First-principles data

crystal	symmetry	case	theory	atomic volume [Å³/atom]	experiment
CaNb2O6Pb	Amm2	uniaxial strain ε = -4.5% along [100]	DFT (PBEsol)	12	-
AgAu2N	P4/mmm	+0.5% biaxial strain parallel to (001)	PET-OMat-S (machine-learned potential)	20	-
AlBiO3	R3m	+2.4% biaxial strain parallel to (0001)	revPBE	12	-
Mo3NaSe3	P6_3/m	-	SevenNet-0 (machine-learned potential)	22	-
CsCl-type MnV	-	-	DFT (PBE)	12	volume = 12.19 Å³/atom (diffraction)
CuPb3Zr5	P6_3/mcm	under 2 GPa	DFT (PBE)	22	-
cubic perovskite BaO3Zr	-	-	DFT (PBEsol)	15	volume = 14.73 Å³/atom (diffraction)
LuYZrTa	Pmm2	-0.75% biaxial strain in the (001) plane	DFT (PBEsol)	23	-
C5Si3	P-43m	-2.25% biaxial strain parallel to (001)	Tersoff (force field)	9	-
Al4InN6Sc	Cm	+1.5% biaxial strain parallel to (001)	DFT (PBE)	12	-
Fe2PtNi	Pmm2	-	PET-OMat-S (machine-learned potential)	13	-
W2Se3S	Cm	+3% biaxial strain in the (100) plane	PBE+D3(BJ)	20	-
MoS8Ti2Zr	C2/m	-	MACE-MPA-0 (machine-learned potential)	20	-
ScMnSi	P-62m	spins ferromagnetic	DFT (PBEsol)	15	-
Al3Ga4N4P3	Cm	-	PBE+D4	14	-
Ti2MoCo	P2/m	-	DFT (PBE)	15	-